Calculated properties

## maldonite (Au2Bi), under 0.5 GPa pressure
DFT (PBE) results
length of lattice vector a: 8.069 Å
ρ_calc: 15.24 g/cm^3
mean NN distance: 3.017 Å
shortest Bi nearest-neighbour distance: 3.345 Å
largest Bi–ligand distance in the first coordination shell: 3.494 Å
volumetric change: -0.483 %
measured: Au2Bi (C15 (Cu2Mg type), Fd-3m) at ambient pressure: a = 7.94 Å; Au2Bi (maldonite, Fd-3m) at ambient pressure: density = 15.46 g/cm³ (directly measured)

## Cd2BeS2Se in P3m1
DFT (PBEsol) results
minimum optical phonon frequency ω_min at the Γ point (imaginary modes negative): 31.21 cm⁻¹

## Ag2PdH4 in I4/mmm
PET-OMAD-S (machine-learned potential) results
E_form: 0.1 eV/atom

## Ga2Se3 in R-3c, under 1 GPa pressure
SevenNet-0 (machine-learned potential) results
atomic volume: 23 Å3/atom
measured: Ga2Se3 (Cc) at ambient pressure: volume = 24.56 Å³/atom (diffraction)

## rutile NiF2 in P4_2/mnm, -0.8% biaxial strain parallel to (001)
DFT (PBE) results
maximum spin magnetic moment on a single atom: 1.639 Bohr magnetons
measured: unstrained NiF2 (rutile, P42/mnm): ordered moment = 2 μB (for Ni)

## CoFePd3Ni3 in P-4m2
SevenNet-l3i5 (machine-learned potential) results
E_form: 0.0 eV/atom

## ZrHf2Si2Ge in Cmmm, under 15 GPa pressure
DFT (PBEsol) results
DOS within ~0.2 eV of E_F: 0.409 states/eV per atom

## PtAg2 in Fm-3m
PW91 results
atomic volume: 21 Å3/atom

## Ni8Ge3Si in Pmm2, +0.75% uniaxial strain along [010]
DFT (r2SCAN) results
length of lattice vector a: 3.950 Å
lattice parameter b: 5.048 Å
c: 6.832 Å
ρ_calc: 8.722 g/cm^3
mean NN distance: 2.346 Å
shortest Ge nearest-neighbour distance: 2.271 Å

## HfVO4 in P2_1, +3% biaxial strain parallel to (010)
DFT (PBE) results
DOS within ~0.4 eV of E_F: 0.354 states/eV per atom
spin polarization near the Fermi level: 97.60 %
maximum spin magnetic moment on a single atom: 0.762 Bohr magnetons
average in-plane normal stress (+ tensile, − compressive): 6.691 GPa

## rock-salt TiN, +0.75% biaxial strain parallel to (001)
DFT (PBE) results
DOS within ~0.2 eV of E_F: 0.436 states/eV per atom
Fermi velocity averaged over the Fermi surface: 6.856 10⁵ m/s
E_strained − E_unstrained: 1.933 meV per atom
average in-plane normal stress (+ tensile, − compressive): 4.564 GPa

## TaMoSe4 in P-6m2
PBE+D3(BJ) results
ρ_calc: 7.986 g/cm^3
mean NN distance: 2.562 Å
length of lattice vector a: 3.354 Å
c: 12.65 Å
average nearest-neighbor distance at the 6-coordinate Ta site: 2.581 Å

## Mg3SSe2 in Imm2
SevenNet-l3i5 (machine-learned potential) results
bulk modulus B: 47 GPa

## ordered Sr0.5Ca0.5Mg2Bi2 in P2/m
SevenNet-l3i5 (machine-learned potential) results
Voigt–Reuss–Hill shear modulus: 12.38 GPa
VRH Young's modulus: 33.14 GPa

## ordered Mg0.2Hg0.6Zn0.2Te in Imm2, +1.5% biaxial strain parallel to (100)
PET-OMAD-S (machine-learned potential) results
E_strained − E_unstrained: 2.973 meV per atom
average in-plane normal stress (+ tensile, − compressive): 0.963 GPa

## TiO2 in P3_221
hybrid DFT (HSE06) results
calculated E_g^dir: 5.020 eV
measured: TiO2 (anatase, I41/amd): smallest direct gap = 3.98 eV (experiment quoted from earlier work)

## Cu3In5Al in P3m1
DFT (PBEsol) results
ρ_calc: 7.494 g/cm^3
mean NN distance: 2.629 Å
average nearest-neighbor distance at the 8-coordinate Cu site: 2.668 Å

## InGa3O6 in Cm, +2% biaxial strain in the (010) plane
GFN1-xTB (tight binding) results
E_strained − E_unstrained: 6.473 meV per atom
average in-plane normal stress (+ tensile, − compressive): 4.244 GPa

## ordered Hf0.25Ti0.75Si2 in C222
DFT (r2SCAN) results
remark: doubtful: it includes the strain energy of another functional's geometry
E_form: -0.5 eV/atom

## Cd4Sn3Pb in I-42m, with the lattice vectors of In4Sn3Pb
DFT (PBEsol) results
DOS within ~0.2 eV of E_F: 0.597 states/eV per atom

## SnPbGe2 in P-4m2
DFT (PBEsol) results
remark: doubtful
DOS within ~0.2 eV of E_F: 0.138 states/eV per atom

## Ga2PAs in P3m1, on the lattice of In2PAs
PBE+D3 results
calculated band gap: 0.0 eV
measured: unstrained Ga2PAs (alloy, F-43m): band gap = 2.0 eV (300 K)

## B2NP in Pmm2
mBJ results
calculated band gap: 1.9 eV

## Ca2PtZn in Amm2, -1.6% uniaxial deformation along [010]
DFT (PBE) results
DOS within ~0.2 eV of E_F: 0.570 states/eV per atom
Fermi velocity averaged over the Fermi surface: 4.784 10⁵ m/s
E_strained − E_unstrained: 0.776 meV per atom
uniaxial stress (tension positive): -0.489 GPa